{"formula": "ScPd2Au", "sg": "P4/mmm", "xc": "PET-OMat-S (machine-learned potential)", "incompressibility [GPa]": 138}
{"formula": "ScTaO₄", "sg": "P2₁/c", "xc": "DD-r²SCANH", "calculated band gap Eg [eV]": 4.9}
{"formula": "delafossite AgInO₂", "xc": "PET-OMAD-S (machine-learned potential)", "volume per atom [Å3/atom]": 15, "experiment": "volume = 14.63 Å³/atom (diffraction)"}
{"formula": "NbMoCu6", "sg": "P4/mmm", "xc": "SOGGA", "volume per atom [Å3/atom]": 13}
{"formula": "Ti₃Te", "sg": "Pm3̄n", "xc": "r²SCAN+rVV10", "remark": "doubtful: it includes the strain energy of another functional's geometry", "heat of formation [eV per atom]": -0.4}
{"formula": "InAu₂Al", "sg": "P4/mmm", "xc": "MACE-MPA-0 (machine-learned potential)", "remark": "doubtful: it relaxed to a cell whose proportions differ from the given one's by over 8%; without LO-TO splitting", "ω_max(Γ) [cm-1]": 154}
{"formula": "AgZn₂BO₄", "sg": "I4̄2m", "xc": "DFT-r2SCAN", "a [Å]": 4.761, "c [Å]": 7.362, "crystal density [g/cc]": 6.237, "mean NN distance [Å]": 1.722}
{"formula": "ScIn₂AlN₄", "sg": "Amm2", "case": "at p = 5 GPa", "xc": "DFT-PBEsol", "volume per atom [Å3/atom]": 13}
{"formula": "CuGa₂AsTe₂", "sg": "I4̄m2", "xc": "DFT-HSE06", "volume per atom [Å3/atom]": 26}
{"formula": "BaLaPd₂Sb₂", "sg": "P3̄m1", "xc": "vdW-DF", "heat of formation [eV per atom]": -1.1}
{"formula": "BaBe2P2", "sg": "P-3m1", "xc": "PET-OMat-S (machine-learned potential)", "remark": "without LO-TO splitting", "ω_max(Γ) [cm-1]": 500}
{"formula": "antifluorite Li₂O", "case": "+0.8% uniaxial deformation along [110]", "xc": "DFT-r2SCAN", "strain energy [meV per atom]": -0.605, "longitudinal stress in uniaxial tension (+) or compression (−) [GPa]": 1.502}
{"formula": "Hg₇Se₆Te", "sg": "R3m", "case": "at p = 1.5 GPa", "xc": "DFT-HSE06", "calculated band gap Eg [eV]": 0.0}
{"formula": "Au₃NbSe₄", "sg": "P4̄3m", "xc": "DFT-PBEsol", "heat of formation [eV per atom]": -0.3}
{"formula": "antifluorite Na₂O", "xc": "PET-OMAD-S (machine-learned potential)", "GH [GPa]": 29.85, "modulus of elasticity (Hill average) [GPa]": 74.45, "elastic constant C11 [GPa]": 105.7, "elastic constant C12 [GPa]": 20.82, "elastic constant C44 [GPa]": 23.51, "largest normal-mode wavenumber at the simulation cell's Brillouin-zone center [cm-1]": 343.3}
{"formula": "In4NPAs2", "sg": "P-42m", "xc": "mBEEF", "heat of formation [eV per atom]": -0.1}